First-principles data

compound, symmetry, case, expt., theory, remark, result
NbSbBr, "P-6m2, no. 187", -, -, MS2, -, computed band gap 0.00 eV
ordered HfS1.75Se0.25, "R3m, no. 160", -, -, PET-OMAD-S (machine-learned potential), -, C44 26.50 GPa; ν (Hill average) 0.234; aggregate compressional wave velocity VP 3.630 km/s; aggregate shear-wave velocity VS 2.138 km/s; θD from the mean sound velocity 250.3 K
Pt3NiGe2Si2, Pm, -, -, SevenNet-0 (machine-learned potential), -, B0 156 GPa
Pb2MgSeTe2, "P3m1, no. 156", at p = 3 GPa, -, PET-OMAD-S (machine-learned potential), -, VRH shear modulus G 26.06 GPa; Young's modulus (Voigt–Reuss–Hill average) 68.14 GPa; C11 88.00 GPa; C12 35.36 GPa; C13 50.45 GPa; C33 83.72 GPa
bismuth antimonate, "Cmmm, no. 65", at p = 4 GPa, -, GW (G₀W₀@PBE), -, computed Eg^dir 2.743 eV
CoPt2Ni3Si6, P4mm, +1% biaxial strain in the (001) plane, -, GGA-PBEsol, -, lattice parameter a 3.260 angstrom; c-axis length 14.19 angstrom; ρ 8.736 g/cm3; average nearest-neighbor distance ⟨dNN⟩ 2.321 angstrom; shortest Si–neighbor distance in the first coordination shell 2.229 angstrom; d_max from Si to its first coordination shell 2.833 angstrom
Zr3Cl4F2, -, "two-dimensional structure, uniaxially strained in-plane by +0.75%, normal to a shortest lattice vector", -, HSE06@PBE, -, computed Eg^dir 1.899 eV
YNbCoNi, Amm2, at 6 GPa, -, PET-MAD-S 1.6 (machine-learned potential), -, cell volume per atom 15.9 Å3/atom
pyrite cobalt disulfide, -, -, saturation moment per atom 0.293 μB (pyrite), DFT-LDA, -, total magnetic moment per atom 0.00 Bohr magnetons per atom
KSnAs, "P6_3/mmc, no. 194", -, "KSnAs (P63mc): optical gap 0.65 eV (from a Tauc plot for an indirect gap, at an unstated temperature, by diffuse reflectance)", HSEsol, -, computed band gap 0.00 eV
ZrSi2CGe2, "P3m1, no. 156", -, -, RPBE, -, D(E) averaged from about 0.2 eV below to about 0.2 eV above EF 0.437 states/eV per atom
PbHfS3, "Pm-3m, no. 221", -, PbHfS3 (Pnma): volume 23.40 Å³/atom (diffraction), PET-OMAD-S (machine-learned potential), -, cell volume per atom 23.5 Å3/atom
ordered Rb0.5K0.5Re2As2, "C2/m, no. 12", under biaxial strain of +1.5% in the (010) plane, -, GGA-PBE, -, D(E) averaged from about 0.2 eV below to about 0.2 eV above EF 0.514 states/eV per atom
ordered ZnSn0.5Ge0.5N2, "Pc, no. 7", +2% uniaxial strain parallel to [100], -, PET-OMat-S (machine-learned potential), -, cell volume per atom 13.0 Å3/atom
VWS2Se2, P3m1, -, -, DFT-LDA, -, computed band gap 0.00 eV
NbV4Mo, F-43m, -, -, PET-OMAD-S (machine-learned potential), -, VRH shear modulus G 48.68 GPa; Young's modulus (Voigt–Reuss–Hill average) 134.4 GPa; C11 262.3 GPa; C12 150.4 GPa; C44 44.35 GPa
ScSb3Se3Te3, "R3m, no. 160", -, -, PBE+D3(BJ), -, computed Eg^dir 0.673 eV
BeZn3S4, "P3m1, no. 156", under biaxial strain of +2% in the (11-20) plane, -, GGA-PBEsol, -, direction-averaged hole mass mh (harmonic mean) 0.488 m_e; E_strained − E_unstrained 6.419 meV per atom; mean biaxial stress (tension positive) 3.013 GPa
Mg7ZnO8, Cmmm, -1.5% uniaxial strain along [100], -, PET-OMAD-S+D3(BJ) (machine-learned potential), -, E_strained − E_unstrained 2.124 meV per atom; uniaxial stress σ (positive in tension) -5.022 GPa
Cu6GaPb, "Pmm2, no. 25", -, -, r²SCAN, -, D(E) averaged from about 0.2 eV below to about 0.2 eV above EF 0.282 states/eV per atom
SnPtS2Se2, "P-3m1, no. 164", -, -, PBE+D3(BJ), -, cell volume per atom 21.3 Å3/atom
cubic PbZrO3, Pm-3m, at 6 GPa, "PbZrO3 (cubic perovskite, Pm-3m) at ambient pressure: density 7.9826 g/cm³ (520 K, X-ray density from lattice constant); PbZrO3 (cubic, Pm-3m) at ambient pressure: a = 4.15 Å (573 K)", GGA-PBEsol, -, lattice parameter a 4.098 angstrom; ρ 8.360 g/cm3; average nearest-neighbor distance ⟨dNN⟩ 2.219 angstrom; shortest Zr–neighbor distance in the first coordination shell 2.049 angstrom; d_max from Zr to its first coordination shell 2.049 angstrom; volume strain εV -3.232 %
ordered Hg0.4Mg0.6S0.8Se0.2, "R3m, no. 160", -, -, PET-MAD-S 1.6 (machine-learned potential), -, B0 54 GPa
simple cubic antimony, -, at p = 4 GPa, Sb (Pm-3m) at ambient pressure: volume 31.55 Å³/atom (diffraction), PET-OMat-S (machine-learned potential), -, cell volume per atom 28.3 Å3/atom
theta-tantalum nitride, "P-6m2, no. 187", -, -, GGA-PBEsol, -, C33 871.4 GPa; C44 252.7 GPa; ν (Hill average) 0.216; aggregate compressional wave velocity VP 6.819 km/s; aggregate shear-wave velocity VS 4.104 km/s; θD from the mean sound velocity 614.7 K
Ga5InAsSb5, Pmm2, -, -, GGA-PBEsol, -, cell volume per atom 28.5 Å3/atom
ordered Sc0.5Al0.5N, "P3m1, no. 156", at p = 12 GPa, -, SevenNet-0 (machine-learned potential), doubtful: it relaxed to a cell whose proportions differ from the given one's by over 8%, cell volume per atom 11.7 Å3/atom
ordered Al0.75In0.25, "Pm-3m, no. 221", under biaxial strain of -0.75% in the (111) plane, -, MACE-MPA-0 (machine-learned potential), without LO-TO splitting, highest Γ-point phonon frequency 225 cm^-1
rock-salt AgCl, Fm-3m, -, electron mass 0.43 m_e, r²SCAN, -, electron band mass 0.29 m_e
1T-hafnium diselenide, -, -, -, rev-vdW-DF2, -, cell volume per atom 24.8 Å3/atom
CuMnP, "P4/nmm, no. 129", +1.2% uniaxial strain parallel to [100], -, MACE-MPA-0 (machine-learned potential), -, cell volume per atom 11.6 Å3/atom
ordered Sn2.5Ge0.5C2, "R3m, no. 160", -, -, DFT-LDA, -, E_form 1.06 eV atom⁻¹